Simulation summary

tetragonal ordered Mg<sub>0.5</sub>Hg<sub>0.5</sub>I<sub>2</sub> (space group #115) | GW (G0W0 from LDA) | theoretical direct band gap: 2.912 eV
Pb3Ti2SnO9 (space group P4mm), -2.4% biaxial strain in the (001) plane | hybrid DFT (HSE06) | theoretical direct band gap: 3.648 eV
Ga3PAs2 (space group P3m1), on the lattice of Al3PAs2 | hybrid DFT (HSE06) | theoretical direct band gap: 1.468 eV
β-Si<sub>3</sub>N<sub>4</sub>, biaxially strained by +1.2% in the (0001) plane | DFT (r2SCAN) | theoretical direct band gap: 5.237 eV [measured: unstrained Si3N4 (γ, spinel, Fd-3m): band gap = 5.05 eV]
rutile GeO<sub>2</sub>, starting from the rutile prototype | HSE06@PBE | theoretical direct band gap: 2.956 eV [measured: band gap = 4.6 eV (rutile)]
hexagonal AlN (space group #194), starting from the NiAs-type structure | PBE0@PBE | theoretical direct band gap: 7.230 eV [measured: AlN (F-43m): smallest direct gap = 5.93 eV (film, spectroscopic ellipsometry)]
trigonal SnCO<sub>4</sub> (space group #150) | HSE06@PBE | theoretical direct band gap: 2.663 eV
hexagonal Sr<sub>3</sub>SSe<sub>2</sub> (space group #187) | r²SCAN+D4 | theoretical direct band gap: 3.036 eV
8H-SiC, biaxially strained by +2% in the (0001) plane | HSE06@PBE | theoretical direct band gap: 3.868 eV [measured: unstrained SiC (cubic, F-43m): smallest direct gap = 6.0 eV (300 K)]
Sb2Se2Te (space group R-3m), -2% biaxial strain in the (0001) plane | hybrid DFT (HSE06) | theoretical direct band gap: 0.435 eV
Li2ClF (space group P4/mmm) | GW (G0W0 from PBE) | theoretical direct band gap: 9.732 eV
sinoite (Si<sub>2</sub>N<sub>2</sub>O) | RPBE | theoretical direct band gap: 4.953 eV
monoclinic SnZnO<sub>2</sub> (space group #6), P = 1 GPa | rev-vdW-DF2 | theoretical direct band gap: 0.488 eV
monoclinic YScGa<sub>6</sub>N<sub>8</sub> (space group #12) | PBE0+D3(BJ) | theoretical direct band gap: 1.941 eV
Zn3Al2SnO8 (space group Cm) | DFT-PBEsol | theoretical direct band gap: 1.719 eV
wurtzite MgO, +0.8% [0001] uniaxial strain | GW (G0W0 from PBE) | theoretical direct band gap: 5.688 eV [measured: unstrained MgO (Fm-3m): band gap = 8.0 eV (probably optical gap)]